1. hexagonal dinickel phosphide: PBEsol average volume per atom 10.8 Å³/atom; vs experimental value: volume 11.17 Å³/atom (diffraction)
2. defect chalcopyrite zinc gallium sulfide (I-4, #82): r2SCAN+D4 average volume per atom 20.6 Å³/atom